formula & space group & case & functional & remark & result & experimental value \\
\hline
SrMnIn$_3$ & Pm-3m, cubic & +2% uniaxial deformation along [001] & HSE06 & - & net moment 0.00 μB per atom & - \\
IrPd$_2$Ge$_4$ & P-1, triclinic & +2% uniaxial deformation along [001] & PBEsol & doubtful: it relaxed to a cell whose proportions differ from the given one's by over 8% & density of states within about 0.2 eV of the Fermi level 0.296 states/eV per atom; energy relative to the unstrained cell 3.827 meV/atom; uniaxial stress, positive in tension 3.840 GPa & - \\
NaSrHfNbO$_6$ & F-43m, cubic & - & PBEsol & - & calculated band gap 2.49 eV & - \\
TaCoPd$_6$ & P-6m2, hexagonal & - & r²SCAN & - & net moment 0.31 μB per atom & - \\
In$_8$P$_3$Sb$_5$ & C222, orthorhombic & - & optB88-vdW & - & density of states within about 0.4 eV of the Fermi level 0.431 states/eV per atom & - \\
Li$_2$HgGeS$_3$Se & P1, triclinic & P1 ordering, 50% unlike pairs & r2SCAN-L & doubtful: it includes the strain energy of another functional's geometry & energy of formation -0.78 eV per atom & - \\
C20H10Cl8O4 & P-1 & - & SevenNet-l3i5+D3(BJ) (machine-learned potential) & without LO-TO splitting & top optical phonon 3191 cm⁻¹ & - \\
Al$_4$B$_2$N$_2$As$_3$P & P1, triclinic & at 10 gigapascals & PBEsol & - & volume 13.8 Å³ per atom & - \\
M-fergusonite LuNbO$_4$ & - & -1% uniaxial deformation along [010] & HSE12s+SOC & doubtful & mean electron mass 1.44 electron masses & - \\
AgRu & Pm-3m & - & vdW-DF2 & - & density of states within about 0.2 eV of the Fermi level 2.041 states/eV per atom; mean Fermi velocity 2.844 10⁵ m/s; energy relative to the P4/mmm structure 242.1 meV/atom & - \\
Heusler MnCo$_2$Ge & - & (111) in-plane biaxial strain of -1% & TM & - & calculated band gap 0.00 eV & unstrained MnCo2Ge (L21 Heusler, Fm-3m): band gap 0 eV (metallic, no gap) \\
ZrMoWN$_3$ & Imm2, orthorhombic & - & PET-OMat-S (machine-learned potential) & without LO-TO splitting & top optical phonon 810 cm⁻¹ & - \\
Cr$_4$NiGaS$_8$ & F-43m, cubic & - & r²SCAN & doubtful: the run may have ended in a false, metastable or unconverged electronic or spin state & density of states within about 0.4 eV of the Fermi level 0.266 states/eV per atom; spin polarisation near the Fermi level -82.30 %; largest spin moment on one atom 2.877 μB & - \\
Ga$_4$TeSe$_3$ & Cm, monoclinic & ε = +2.4% along [010], all other strain components zero & r2SCAN+D3(BJ) & - & hole mass (harmonic mean over directions) 0.305 m_e; energy relative to the unstrained cell 4.034 meV/atom; uniaxial stress, positive in tension 2.127 GPa & - \\
MnS$_6$F$_2$ & C2/m, monoclinic & spin-paired calculation & r2SCAN+rVV10 & - & calculated band gap 0.00 eV & - \\
RuNi4Al5 & P4/mmm & - & SevenNet-l3i5 (machine-learned potential) & - & lowest optical phonon at the zone centre (negative if imaginary) 65.03 cm⁻¹ & - \\
Mn$_8$Ge & I4/mmm, tetragonal & - & PBEsol & - & density 8.820 g/cm³; mean distance to the nearest neighbour 2.356 Å; lattice constant a 7.422 Å; lattice constant c 3.501 Å; mean distance from the Mn site to its 12 nearest neighbours 2.467 Å & - \\
Co$_4$PdPt & Cm, monoclinic & fixed Co$_4$PdNi cell & HSE06 & - & net moment 1.38 μB per atom & - \\
Pt$_2$FePd & Imm2, orthorhombic & - & HSEsol & - & net moment 1.12 μB per atom & - \\
Ca$_2$VO$_4$ & I4/mmm, tetragonal & - & HSE06 & - & bulk modulus 151 GPa & - \\
C6H7IO3 & P1 & - & LDA & doubtful & hole mass (harmonic mean over directions) 6.329 m_e & - \\
M-carbon (C) & - & - & PBEsol & without LO-TO splitting & top optical phonon 1396 cm⁻¹ & C (diamond, Fd-3m): highest zone-centre phonon 1332 cm⁻¹ (single crystal, Raman) \\
C$_{30}$H$_{12}$O$_4$ & P-1, triclinic & at 2 gigapascals & r2SCAN+rVV10 & - & volume 8.5 Å³ per atom & C30H12O4 (P-1) at ambient pressure: volume 9.64 Å³/atom (100 K, diffraction) \\
Zn$_4$SnGeO$_8$ & C2/m, monoclinic & - & PBEsol & - & mean electron mass 0.22 electron masses & - \\
FeSCl$_7$ & P1, triclinic & - & TPSSh & - & largest spin moment on one atom 3.871 μB & - \\
U$_2$Rh$_2$Sn & P4/mbm, tetragonal & (001) in-plane biaxial strain of +4.5% & PBEsol & - & spin polarisation near the Fermi level 60.26 %; largest spin moment on one atom 1.211 μB; energy relative to the unstrained cell 35.02 meV/atom; mean in-plane stress, positive in tension 6.335 GPa & U2Rh2Sn (P4/mbm): ordered moment 0.53 μB (for U, at 1.9 K, by neutron diffraction, on a single crystal) \\
C$_3$H$_8$ClNO$_4$ & P2$_1$/c, monoclinic & at 4 gigapascals & PBEsol+D3(BJ) & - & mean electron mass 1.31 electron masses & - \\
Mg$_4$LaIn$_3$ & P4/mmm, tetragonal & - & HSE06 & - & elastic constant C33 76.64 GPa; elastic constant C44 28.59 GPa; Poisson's ratio (Hill average) 0.257; longitudinal speed of sound in a polycrystal 4.205 km/s; transverse speed of sound in a polycrystal 2.405 km/s; elastic Debye temperature 267.1 K & - \\
Co$_4$PdRu$_3$ & P-6m2, hexagonal & - & OFR2 & not the ground state & energy of formation 0.19 eV per atom & - \\
HfTiNbSn & P4mm, tetragonal & - & HSE06 & - & density of states within about 0.2 eV of the Fermi level 0.453 states/eV per atom; mean Fermi velocity 5.083 10⁵ m/s; shear modulus (Hill average) 58.16 GPa; Young's modulus (Hill average) 152.1 GPa; elastic constant C11 180.5 GPa; elastic constant C12 119.7 GPa & - \\
C$_6$H$_{11}$NO$_2$ & Pna2$_1$, orthorhombic & at 6 gigapascals & rVV10 & - & mean electron mass 1.93 electron masses & - \\
InSc$_3$N$_4$ & Imm2, orthorhombic & - & r²SCAN & - & hole mass (harmonic mean over directions) 0.504 m_e; shear modulus (Hill average) 67.68 GPa; Young's modulus (Hill average) 178.7 GPa; Poisson's ratio (Hill average) 0.320; longitudinal speed of sound in a polycrystal 7.459 km/s & - \\